crystal, space group, functional, remark, result, experimental value
Ga2AlAsN2, Pm, r2SCAN+rVV10, "doubtful: the cells may differ in a second way, such as a distortion that only some of them made, so their differences needn't come from the stated change", electronic density of states near the Fermi level (within about 0.4 eV) 0.086 states/eV per atom, -
SrCu2Sb2, #129, r2SCAN, -, electronic density of states near the Fermi level (within about 0.4 eV) 0.284 states/eV per atom, -
Ga3AlP2As2, Cm, PBEsol, -, average volume per atom 21.4 Å3/atom, -
niobia, #59, PBEsol, -, average volume per atom 13.9 Å3/atom, Nb2O5 (C2/c): volume = 11.91 Å³/atom (diffraction)